DFT results

formula; space group; system; theory; remark; result; experimental value
tetragonal Mg₂Y₂AgAu₃; I4mm, tetragonal; -; r2SCAN; -; frequency of the lowest Γ-point optical mode (negative values denote imaginary frequencies) 44.76 1/cm; -
TlRbSe; F-43m; -; BEEF-vdW; -; cell volume per atom 42.4 A^3/atom; -
Mg2Pd3In; R-3m; -; r2SCAN; -; E_f -0.51 eV atom⁻¹; -
trigonal SnAs₄Se₇; P3̄m1, trigonal; -; LDA; -; calculated E_g (direct) 0.297 eV; -
BeZn2CdTe4; P-42m; -; AM05; doubtful: it includes the strain energy of another functional's geometry; E_f -0.36 eV atom⁻¹; -
monoclinic ordered Ga₀.₅Al₀.₅BP₂; Cm, monoclinic; -; PET-MAD-S 1.6 (machine-learned potential); -; bulk modulus K 109 GPa; -
orthorhombic ordered Sc₀.₅Ga₀.₅N; Cmmm, orthorhombic; -; PBEsol; -; E_f -1.07 eV atom⁻¹; -
orthorhombic TeSe₃O₈; Ama2, orthorhombic; uniaxially strained by -1% along [010]; PET-OMat-S+D3(BJ) (machine-learned potential); -; "E(ε) − E(0) 0.141 meV/atom; axial stress under uniaxial loading (tensile positive) -0.294 GPa"; -
trigonal TaWNb₂C₄; P3m1, trigonal; -; SOGGA; -; D(E) averaged from about 0.2 eV below to about 0.2 eV above E_F 0.630 states/eV per atom; -
monoclinic TaPtGe; P2₁/m, monoclinic; lattice fixed to that of VPtGe; r2SCAN; without LO-TO splitting; ω_max(Γ) 285 1/cm; -
cubic Mg₂SiO₄ (magnesium orthosilicate); Fd3̄m, cubic; -; r2SCAN; -; cell volume per atom 9.3 A^3/atom; volume = 9.36 Å³/atom (diffraction)
monoclinic ordered Y₂Hf₀.₅Zr₀.₅N₃; C2/m, monoclinic; -; PET-MAD-S 1.6 (machine-learned potential); -; cell volume per atom 13.6 A^3/atom; -
wurtzite cadmium selenide; P6₃mc, hexagonal; uniaxially strained by -0.75% along [112̄0]; LDA; -; cell volume per atom 27.5 A^3/atom; unstrained CdSe (P63mc): volume = 28.05 Å³/atom (diffraction)
monoclinic Rb₂AuAgTe₂; C2/m, monoclinic; -; PBEsol; -; ε_s 8.5; -
tetragonal RbAlSe₂; I4/mcm, tetragonal; -; PET-OMAD-S (machine-learned potential); without LO-TO splitting; ω_max(Γ) 392 1/cm; -
tetragonal ordered Sc₀.₂₅In₀.₂₅Al₀.₅N; P4̄m2, tetragonal; -; r2SCAN; -; reciprocal of the direction-averaged inverse hole effective mass 1.011 m₀; -